compound	symmetry	system	functional	result	measured
NbAgGa2	P4/mmm	-	r2SCAN	cell length a 4.136 Å; cell parameter along the c axis 3.780 Å; density 8.738 g/cc; nearest-neighbor distance averaged over all atoms 2.801 Å	-
tetragonal KCuO	I4/mmm	-	HSE06	cell length a 9.358 Å; cell parameter along the c axis 5.503 Å; density 3.271 g/cc; nearest-neighbor distance averaged over all atoms 2.127 Å; shortest Cu–X distance (X in the first shell) 1.827 Å; longest Cu bond length in the first coordination shell 1.827 Å	a = 9.35, c = 5.44 Å (diffraction); KCuO (KAgO type, I-4m2): density = 3.27 g/cm³ (directly measured density)
rhombohedral BaCu$_{2}$Al	R-3m	-	r2SCAN	cell length a 4.302 Å; cell parameter along the c axis 17.20 Å; density 5.267 g/cc; nearest-neighbor distance averaged over all atoms 2.670 Å; shortest Al–X distance (X in the first shell) 2.502 Å; longest Al bond length in the first coordination shell 2.502 Å	-
Cs2AuBi	Cmcm	-	r2SCAN	cell length a 11.93 Å; lattice constant b 8.013 Å; cell parameter along the c axis 7.465 Å; density 6.252 g/cc; nearest-neighbor distance averaged over all atoms 3.206 Å; mean bond length at the Cs site for 2-fold coordination 3.662 Å	-
tetragonal Zr$_{2}$As	I4/mmm	+2% uniaxial strain along [001]	r2SCAN	cell length a 3.924 Å; cell parameter along the c axis 15.53 Å; density 7.150 g/cc; nearest-neighbor distance averaged over all atoms 2.811 Å; shortest Zr–X distance (X in the first shell) 2.775 Å; longest Zr bond length in the first coordination shell 2.896 Å	-
tetragonal Cs$_{2}$K$_{2}$Mg$_{4}$SbAs$_{3}$	I4mm	-0.75% biaxial strain in the (001) plane	HSE06	cell length a 6.557 Å; cell parameter along the c axis 17.24 Å; density 3.530 g/cc; nearest-neighbor distance averaged over all atoms 3.013 Å; shortest Sb–X distance (X in the first shell) 2.878 Å; longest Sb bond length in the first coordination shell 2.878 Å	-
Zr2N2Te	P63/mmc	+2% biaxial strain in the (0001) plane	r2SCAN	cell length a 3.779 Å; cell parameter along the c axis 13.87 Å; density 6.543 g/cc; nearest-neighbor distance averaged over all atoms 2.323 Å; shortest N–X distance (X in the first shell) 2.127 Å; longest N bond length in the first coordination shell 2.216 Å	-
orthorhombic MoRu	Pmmn	-	PBEsol	cell length a 2.695 Å; lattice constant b 4.436 Å; cell parameter along the c axis 4.817 Å; density 11.36 g/cc; nearest-neighbor distance averaged over all atoms 2.644 Å	-
trigonal Ga$_{2}$B$_{4}$As$_{3}$Sb$_{3}$	P3m1	-	r2SCAN	cell length a 3.754 Å; cell parameter along the c axis 18.55 Å; density 5.667 g/cc; nearest-neighbor distance averaged over all atoms 2.231 Å; shortest B–X distance (X in the first shell) 2.069 Å; longest B bond length in the first coordination shell 2.295 Å	-
orthorhombic Ba$_{3}$SrO$_{4}$	Cmmm	-	HSE06	cell length a 7.703 Å; lattice constant b 10.88 Å; cell parameter along the c axis 3.846 Å; density 5.806 g/cc; nearest-neighbor distance averaged over all atoms 2.694 Å	-
HfO	P-62m	-	r2SCAN	cell length a 5.209 Å; cell parameter along the c axis 3.175 Å; density 12.98 g/cc; nearest-neighbor distance averaged over all atoms 2.161 Å; mean bond length at the Hf site for 3-fold coordination 2.200 Å	-
trigonal SrBi$_{2}$O$_{6}$	P-31m	-	r2SCAN	cell length a 5.571 Å; cell parameter along the c axis 5.366 Å; density 6.925 g/cc; nearest-neighbor distance averaged over all atoms 2.163 Å	a = 5.541, c = 5.34 Å (diffraction)
NiAuSn4	P4/mmm	-	r2SCAN	cell length a 4.516 Å; cell parameter along the c axis 6.668 Å; density 8.918 g/cc; nearest-neighbor distance averaged over all atoms 2.762 Å; mean bond length at the Au site for 8-fold coordination 2.878 Å	-
trigonal MgZn$_{5}$Se$_{6}$	P3m1	-	r2SCAN	cell length a 4.030 Å; cell parameter along the c axis 19.90 Å; density 4.895 g/cc; nearest-neighbor distance averaged over all atoms 2.463 Å	-
orthorhombic In$_{3}$SbTe$_{2}$	Immm	at 0.5 GPa	r2SCAN	cell length a 4.358 Å; lattice constant b 6.125 Å; cell parameter along the c axis 13.08 Å; density 6.864 g/cc; nearest-neighbor distance averaged over all atoms 3.037 Å	-
monoclinic SbNTe	P2$_{1}$/c	-	rVV10	cell length a 8.757 Å; lattice constant b 4.797 Å; cell parameter along the c axis 9.945 Å; density 4.230 g/cc; nearest-neighbor distance averaged over all atoms 2.239 Å; angle between the a and c axes of the conventional cell 98.13 degrees	-
tetragonal Rb$_{2}$HfCl$_{4}$Br$_{2}$	I4/mmm	-	HSE06	cell length a 7.439 Å; cell parameter along the c axis 10.66 Å; density 3.664 g/cc; nearest-neighbor distance averaged over all atoms 2.770 Å; mean bond length at the Rb site for 12-fold coordination 3.740 Å	-
trigonal Hg$_{2}$Mg$_{4}$SeTe$_{5}$	P3m1	-1.6% uniaxial strain along [11-20]	r2SCAN	cell length a 4.563 Å; cell parameter along the c axis 22.30 Å; density 5.079 g/cc; nearest-neighbor distance averaged over all atoms 2.749 Å; shortest Te–X distance (X in the first shell) 2.777 Å; longest Te bond length in the first coordination shell 2.841 Å	-
orthorhombic Ca$_{2}$CdAs$_{2}$	Cmc2$_{1}$	-	r2SCAN	cell length a 4.308 Å; lattice constant b 16.42 Å; cell parameter along the c axis 7.205 Å; density 4.463 g/cc; nearest-neighbor distance averaged over all atoms 2.791 Å; mean bond length at the Cd site for 4-fold coordination 2.718 Å	a = 4.316, b = 16.506, c = 7.142 Å (296 K, diffraction, on the paper's own axes)
monoclinic Rb$_{2}$HOBr	P2$_{1}$/m	-	r2SCAN	cell length a 6.962 Å; lattice constant b 4.474 Å; cell parameter along the c axis 8.927 Å; density 3.369 g/cc; nearest-neighbor distance averaged over all atoms 2.142 Å; angle between the a and c axes of the conventional cell 108.2 degrees	a = 6.918, b = 4.483, c = 8.85 Å (single crystal, single-crystal X-ray diffraction, on the paper's own axes)
Sr2Bi2O7	Imma	-	HSE06	cell length a 7.774 Å; lattice constant b 10.78 Å; cell parameter along the c axis 7.871 Å; density 7.101 g/cc; nearest-neighbor distance averaged over all atoms 2.140 Å; shortest O–X distance (X in the first shell) 2.035 Å	-
Co3Si	Pm-3m	-	r2SCAN	cell length a 3.517 Å; density 7.820 g/cc; nearest-neighbor distance averaged over all atoms 2.487 Å; shortest Co–X distance (X in the first shell) 2.487 Å; longest Co bond length in the first coordination shell 2.487 Å	-
orthorhombic Ti$_{3}$MoIr$_{2}$	Cmmm	-	r2SCAN	cell length a 4.399 Å; lattice constant b 13.15 Å; cell parameter along the c axis 3.104 Å; density 11.54 g/cc; nearest-neighbor distance averaged over all atoms 2.670 Å	-
tetragonal Fr$_{2}$RhF$_{5}$	P4/mmm	-	r2SCAN	cell length a 6.756 Å; cell parameter along the c axis 4.063 Å; density 5.767 g/cc; nearest-neighbor distance averaged over all atoms 2.282 Å; mean bond length at the Fr site for 10-fold coordination 3.205 Å	-